DFT-HSE06 predicts that rhombohedral Ho3ScO6 (space group R-3, #148) (remark: 4f levels left out) has a theoretical direct gap Eg^dir of 6.09 eV.
DFT-HSE06 gives monoclinic K2NaTlO3 (space group P2_1/c, #14) a theoretical direct gap Eg^dir of 2.66 eV.
DFT-HSE06 gives orthorhombic CuGeAsS (space group Pmn2_1, #31) a theoretical direct gap Eg^dir of 0.99 eV.
DFT-HSE06 gives Li2TaN2F (space group P-3m1) a theoretical direct gap Eg^dir of 3.02 eV.
DFT-HSE06 gives alpha-gallium germanium telluride a theoretical direct gap Eg^dir of 0.90 eV.
r2SCAN+U gives trigonal Cu3Mg(OH)6Cl2 (space group P-3m1, #164) a theoretical direct gap Eg^dir of 2.43 eV.
In the lab, BiNbO4 (P-1) shows a band gap of 3.36 eV (powder, diffuse reflectance). DFT-HSE06 gives orthorhombic bismuth niobate a theoretical direct gap Eg^dir of 4.47 eV.
r2SCAN+rVV10 predicts that rhombohedral CdGa4Sb4Se (space group R3m, #160) has a theoretical direct gap Eg^dir of 0.46 eV.
HSE06+D3 predicts that CuGa2AsS2 (space group I-4m2) has a theoretical direct gap Eg^dir of 1.27 eV, a mass per unit volume of 4.86 g/cc and a decomposition energy (negative if stable) of 41 meV atom⁻¹.
DFT-HSE06 predicts that CuGaGeS4 (space group I-4) has a theoretical direct gap Eg^dir of 2.08 eV and a theoretical band gap including spin-orbit coupling of 2.08 eV.
Experiment gives NdInO3 (Pnma) an optical gap of 4.13 eV (powder, diffuse reflectance). DFT-HSE06 predicts that neodymium indate perovskite (remark: 4f levels left out) has a theoretical direct gap Eg^dir of 4.24 eV and a theoretical band gap including spin-orbit coupling of 4.23 eV.
DFT-HSE06 gives Ba3Si4P6 (space group P21/m) a theoretical direct gap Eg^dir of 1.08 eV.